First-principles data

PBE predicts that Mn<sub>2</sub>PdZn (space group P4/mmm) (+0.5% biaxial strain in the (001) plane) has a strain normal to the (001) plane of -0.858 %. PBEsol predicts that double perovskite MgBa<sub>2</sub>TeO<sub>6</sub> has a mean electron mass of 0.34 electron masses. GFN1-xTB (tight binding) gives Al<sub>5</sub>NP<sub>4</sub> (space group Imm2) (+1.6% uniaxial strain along [010]) a volume of 20 Å³ per atom. PBE gives In<sub>2</sub>GaAlO<sub>6</sub> (space group P-6m2) (+1.6% uniaxial strain along [0001]) an energy relative to the unstrained cell of 1.605 meV/atom and a uniaxial stress, positive in tension of 3.213 GPa. revPBE predicts that MgAg<sub>6</sub>P<sub>4</sub> (space group P-6m2) (remark: doubtful: it includes the strain energy of another functional's geometry) has an energy of formation of 0.2 eV per atom. PBEsol predicts that InGaP<sub>2</sub> (space group Cm) has a computed band gap of 1.0 eV. In experiments on InGaP2 (alloy, F-43m), the band gap is 1.9 eV (295 K). PET-OMAD-S (machine-learned potential) gives TaNbCN (space group P4/mmm) a bulk modulus of 311 GPa. PBEsol predicts that MgZnSn<sub>2</sub>O<sub>6</sub> (space group Pm) has a shortest distance from O to its first shell of neighbours of 2.005 Å and a longest distance from O to its first shell of neighbours of 2.263 Å. r²SCAN predicts that Cd<sub>4</sub>SeTe<sub>3</sub> (space group R3m) has an energy relative to the Cm structure of -0.60 meV/atom. SevenNet-0 (machine-learned potential) gives NbVP<sub>2</sub> (space group Imm2) (-3% biaxial strain in the (001) plane) a volume of 14 Å³ per atom. PBE gives B2 TiRu (space group Pm-3m) a density of states within about 0.2 eV of the Fermi level of 0.272 states/eV per atom. r²SCAN gives rutile tin dioxide (space group P4<sub>2</sub>/mnm) (-0.8% biaxial strain in the (001) plane) a strain normal to the (001) plane of 0.576 %. PBEsol+U predicts that titanium orthosilicate (TiSiO<sub>4</sub>) (space group C2) has a mean electronic relative permittivity of 2.545 and a long-wavelength refractive index (mean over directions) of 1.595. WC gives ScInO<sub>3</sub> (space group R-3) an energy of formation of -2.6 eV per atom. LDA gives Mn<sub>2</sub>Ir<sub>4</sub>HgGe (space group R-3m) a volume of 14 Å³ per atom. PBEsol predicts that CdMnSSe (space group R3m) (+2% biaxial strain in the (0001) plane, other dimensions held) has a density of states within about 0.4 eV of the Fermi level of 0.135 states/eV per atom, a largest spin moment on one atom of 4.196 μB, an energy relative to the unstrained cell of 7.977 meV/atom and a mean in-plane stress, positive in tension of 3.229 GPa. PET-OMat-S (machine-learned potential) predicts that Ti<sub>2</sub>IrNiSi<sub>2</sub> (space group P2<sub>1</sub>/m) (-1.5% uniaxial strain along [001]) has an energy relative to the unstrained cell of 2.233 meV/atom and a uniaxial stress, positive in tension of -3.372 GPa. EAM (force field) gives hexagonal close-packed aluminum (+0.5% biaxial strain in the (0001) plane) an energy relative to the unstrained cell of 0.378 meV/atom and a mean in-plane stress, positive in tension of 0.703 GPa. SevenNet-l3i5+D3(BJ) (machine-learned potential) predicts that H<sub>4</sub>MgZnO<sub>4</sub> (space group C2/m) (remark: without LO-TO splitting) has a top optical phonon of 3720 cm⁻¹. PBE+D3 gives a sheet of CuTe (remark: without LO-TO splitting) a top optical phonon of 193 cm⁻¹. rev-vdW-DF2 gives WS2 (space group P63/mmc) a volume of 18 Å³ per atom. In the lab, it shows a volume of 17.68 Å³/atom (diffraction). MACE-MPA-0 (machine-learned potential) gives In2AlSbAs2 (space group P3m1) an elastic constant C44 of 16.42 GPa. PBEsol gives GaAl<sub>3</sub>O<sub>6</sub> (space group Cm) (+1.5% biaxial strain in the (001) plane) a longest distance from O to its first shell of neighbours of 2.080 Å and a strain normal to the (001) plane of -0.785 %. HSE06@PBE predicts that rubidium hexafluorophosphate (RbPF<sub>6</sub>) (space group R-3) has a computed smallest direct gap of 9.983 eV.